Calculations on Na2SiO3 in Cmc21 with SevenNet-l3i5 (machine-learned potential) yield a modulus of rigidity (Hill average) of 33.88 GPa and a Young's modulus E in the Hill approximation of 86.10 GPa.
With DFT-PBE, we obtain for Fe3Ni5Zn2 in P4/mmm (+2.25% shear strain between [100] and [001]) a density of states N(E) averaged over approximately EF ± 0.2 eV of 0.593 states/eV per atom, a degree of spin polarisation around EF of -37.00 %, a largest single-site spin moment (m_max) of 2.680 μ_B, a strain energy Es of 2.097 meV/atom and a shear stress of 2.565 GPa.
With r²SCAN+rVV10, we obtain for Ta₆NbC₇ in Immm a ΔEf of -0.75 eV/atom.
With r²SCAN+D3(BJ), we obtain for SnCdO₂ in P4mm (on the lattice of SnMgO2) a mean nearest-neighbour distance of 2.170 angstrom and a mean distance between the cadmium site and the 4 closest atoms of 2.231 angstrom.
With PET-OMat-S (machine-learned potential), we obtain for V2WMo in Fm-3m a longitudinal acoustic velocity (polycrystalline average) of 5.219 km s⁻¹, a transverse acoustic velocity vT in polycrystalline form of 2.171 km s⁻¹ and a Debye temperature from elastic constants of 299.3 K.
With PET-OMat-S (machine-learned potential), we obtain for MoCrC₂ in P6₃/mmc (+1% biaxial strain in the (0001) plane) a cell volume per atom of 9.5 A^3/atom.
With revPBE, we obtain for rock-salt ZrN in Fm3̄m a cell volume per atom of 12.3 A^3/atom. Measurements on ZrN (Fm-3m) find a volume of 11.99 Å³/atom (diffraction).
Calculations on PtPdSe₄ in P2₁/c (+3% uniaxial strain along [010]) with LDA (VWN) yield a theoretical E_gap of 0.20 eV.
With vdW-DF, we obtain for ordered Hf₀.₅Zr₀.₅O₂ in Pc (-1.6% biaxial strain in the (001) plane) a strain energy Es of 7.741 meV/atom and an average in-plane normal stress (+ tensile, − compressive) of -6.600 GPa.
Calculations on 2H-WSe₂ with B3PW91 yield a theoretical E_gap of 1.79 eV. As measured, WSe2 (P63/mmc) has a band gap of 1.2 eV (2H).
Calculations on SrCaCd₂O₄ in P4/mmm with DFT-PBE yield a theoretical E_gap of 0.00 eV.
With r²SCANh, we obtain for GeSi₅ in I4̄m2 (-1.5% biaxial strain in the (110) plane, other dimensions held) a theoretical lowest direct bandgap of 1.115 eV.
Calculations on HfO2 in Pa-3 with MACE-MPA-0 (machine-learned potential) yield a bulk modulus B0 of 238 GPa. In the lab, HfO2 (PbCl2 type, Pnma) shows a bulk modulus of 340 GPa.
With DFT-PBE, we obtain for C15 HfW2 in Fd-3m a density of states N(E) averaged over approximately EF ± 0.2 eV of 0.414 states/eV per atom.
Calculations on MnP-type PdGe with revTPSS yield a density of states N(E) averaged over approximately EF ± 0.2 eV of 0.287 states/eV per atom.
With MACE-MPA-0 (machine-learned potential), we obtain for Sr2TiPbO6 in P4/mmm an elastic stiffness coefficient c44 of 62.42 GPa.
With DFT-PBE, we obtain for Sc₃CuS₃Te₂ in P6̄2m a ΔEf of -1.05 eV/atom.
Calculations on VFeC in P3m1 (+0.8% uniaxial strain along [0001]) with DFT (r2SCAN) yield a magnetic moment per atom of 0.62 Bohr magnetons per atom.
With MACE-MPA-0 (machine-learned potential), we obtain for Mg₃Zn₅S₄Se₄ in Pm (+1.5% uniaxial strain along [010]) a cell volume per atom of 23.3 A^3/atom.
With GFN1-xTB (tight binding), we obtain for ordered Sn₀.₅Ge₀.₂₅Si₀.₂₅ in P4̄m2 (+1% biaxial strain in the (001) plane) a strain energy Es of 1.215 meV/atom and an average in-plane normal stress (+ tensile, − compressive) of 0.722 GPa.
Calculations on Cu₃SbS₄ in R3m (at 1.5 GPa) with DFT-PBE yield a lattice parameter a of 3.729 angstrom, a lattice parameter c of 39.08 angstrom, a density ρ of 4.665 g/cm^3, a mean nearest-neighbour distance of 2.297 angstrom and a mean distance between the S site and its first-shell neighbors of 2.250 angstrom. When Cu3SbS4 (famatinite, I-42m) at ambient pressure is measured, the density is 4.52 g/cm³ (given as specific gravity).
With hybrid DFT (HSE06), we obtain for Cs2AgGaF6 in Fm-3m a theoretical E_gap of 4.68 eV.
Calculations on cubic SnHfO₃ (at 6 GPa) with DFT-PBEsol yield a lowest Γ-point phonon frequency excluding acoustic modes (imaginary reported as negative) of -180.2 cm⁻¹, an average high-frequency dielectric constant of 7.573, a n_avg (long-wavelength limit, mean over directions) of 2.752 and an extraordinary minus ordinary refractive index of 0.000.
With DFT-PBE, we obtain for ordered Cs₀.₅Rb₀.₅Au in P4/mmm (remark: doubtful) a CBM effective mass of 0.27 mₑ.